{"compound": "ScRu2RhGa4", "space_group": "R-3m", "system": "Ge_Ga defect (next to 6 Ga, 3 Rh, 4 Ru and 1 Sc), 1 in 16", "method": "HSE06", "electronic density of states near the Fermi level (within about 0.4 eV) [states/eV per atom]": 0.230}
{"compound": "MgZnO2", "space_group": "Pmc21", "system": "neutral Mg vacancy (site 1 of 2), 32-atom cell", "method": "r2SCANh", "calculated maximum gap around the Fermi energy [eV]": 1.839, "calculated electronic gap between occupied and empty levels [eV]": 0.335, "net μ_spin per cell [Bohr magnetons]": 2, "largest local magnetic moment (spin contribution) [Bohr magnetons]": 0.504, "experiment": "MgZnO2 (alloy, P63mc): band gap 4.5 eV (film)"}